* orthorhombic LaO(O2) [No. 63]: r2SCAN modulus of elasticity in shear 38 GPa, modulus of elasticity 101 GPa
* double perovskite BYNO: r2SCAN modulus of elasticity in shear 85 GPa, modulus of elasticity 214 GPa [measured: Young's modulus = 217 GPa (nanoindentation)]
* orthorhombic ZrTi2N3 [No. 71]: r2SCAN modulus of elasticity in shear 172.2 GPa, modulus of elasticity 427 GPa
* orthorhombic TmVO3 [No. 62]: r2SCAN modulus of elasticity in shear 96 GPa, modulus of elasticity 249 GPa